Computed values

GFN1-xTB (tight binding) predicts that trigonal ordered Ge$_{0.75}$Sn$_{0.25}$ [#164] has a volume of 26 Å³ per atom.
r2SCAN meta-GGA predicts that monoclinic Pt$_3$TiSi$_4$ [#6] has a volume of 15 Å³ per atom.
PBE+D3(BJ) gives monoclinic SnHfS$_2$Se$_2$ [#6] a volume of 24 Å³ per atom.
PBE+D3(BJ) predicts that beta-GaS [#194] has a volume of 22 Å³ per atom. Measurements on GaS (P63/mmc) find a volume of 21.57 Å³/atom (diffraction).